r2SCAN+D3(BJ) run on Hf4SSeTe6, sheet (remark: doubtful) finished: vacuum work function = 4.8 eV
PBE+D2 run on tetragonal Na2CaNI (P4/mmm, no. 123), -1.5% uniaxial strain along [100] finished: volume per atom = 22 Å3/atom
DFT (PBE) run on tetragonal VWO5 (I4mm, no. 107) finished: density of states at the Fermi level = 0.335 states/eV per atom, spin polarization ratio near the Fermi energy = 9.60 %, highest spin moment of any atom = 0.211 μB
PET-OMat-S (machine-learned potential) run on cubic Cd3Sb2 (Pn-3m, no. 224) finished: bulk modulus K = 40 GPa
HSE06@PBE run on trigonal ordered In0.125Al0.875N (P3m1, no. 156) finished: calculated band gap E_g = 2.6 eV
DFT (PBEsol) run on trigonal Cd3SiS (P3m1, no. 156) finished: formation energy from the elements = 0.1 eV/atom
DFT-LDA run on Nowotny–Juza LiZnAs finished: arithmetic mean of the Voigt and Reuss shear moduli = 47.44 GPa, E_Hill = 114.9 GPa, elastic stiffness constant C11 = 118.5 GPa, elastic stiffness constant C12 = 40.07 GPa, elastic stiffness constant C44 = 53.89 GPa
SCAN run on trigonal ordered Si0.5Ge0.5 (P3m1, no. 156), +1.5% uniaxial strain along [0001], other dimensions held finished: strain energy per atom = 3.430 meV atom⁻¹, applied uniaxial stress (σ > 0 for tension) = 2.986 GPa
PET-OMat-S (machine-learned potential) run on rhombohedral ordered Mg0.5Cd0.5Sc2Al (R-3m, no. 166) finished: bulk modulus K = 67 GPa
r2SCAN meta-GGA run on monoclinic Pb3HfTi2O9 (Cm, no. 8) finished: minimum optical phonon frequency ω_min at the Γ point (imaginary modes negative) = 39.58 cm-1
optB88-vdW run on cubic GaP (F-43m, no. 216), on the lattice of GaAs finished: bulk modulus K = 37 GPa [experimental value: unstrained GaP (F-43m): bulk modulus = 88.7 GPa]
PBE+D3 run on orthorhombic CdSb (Pbca, no. 61), +1.5% biaxial strain in the (001) plane finished: strain energy per atom = 2.800 meV atom⁻¹, average in-plane stress (tensile positive) = 0.986 GPa